With HSE06, we obtain for AgTiTaO5 (P-1) a formation energy of -2.52 eV per atom.
Calculations on BaSrTeS (R3m) with HSE06+D3 yield a formation energy of -2.21 eV per atom.
With LDA, we obtain for cubic ZnCu4Th (#216) a formation energy of -0.16 eV per atom.
Calculations on trigonal Pb3LiSiSe4Br3 (#147) with HSE06 yield a formation energy of -0.85 eV per atom.
Measurements on Ni3Hf (P63/mmc) find a formation enthalpy of -200 kJ/mol. With r2SCAN, we obtain for cubic Ni3Hf (#221) a formation energy of -0.47 eV per atom.
With r2SCAN, we obtain for cubic Y4As3Te (#221) a formation energy of -1.74 eV per atom.
With r2SCAN+rVV10, we obtain for orthorhombic AgBi2O6P (#33) a formation energy of -1.65 eV per atom.
With r2SCAN, we obtain for orthorhombic ZrPbO4 (#65) a formation energy of -2.31 eV per atom.
With r2SCAN, we obtain for rhombohedral AuFe3MnN4 (#160) a formation energy of -0.12 eV per atom.
With r2SCAN, we obtain for cubic PaSi4N7 (#216) a formation energy of -1.22 eV per atom.
With r2SCAN, we obtain for rhombohedral HfBe2N2 (#166) a formation energy of -1.01 eV per atom.
As measured, Cu3AsS4 (Pmn21) has a formation enthalpy of -172.2 kJ/mol (powder, 298 K, EMF). With HSE06+D3, we obtain for cubic Cu3AsS4 (#215) a formation energy of -0.25 eV per atom.